Crystal & Space group & Theory & Atomic volume [Å³ per atom] & experiment \\
\hline
SnSe$_{2}$ & P6$_{3}$/mmc & DFT-LDA & 23.6 & SnSe2 (P-3m1): volume 25.74 Å³/atom (diffraction) \\
TaGaO$_{4}$ & Immm & hybrid DFT (HSE06) & 10.9 & - \\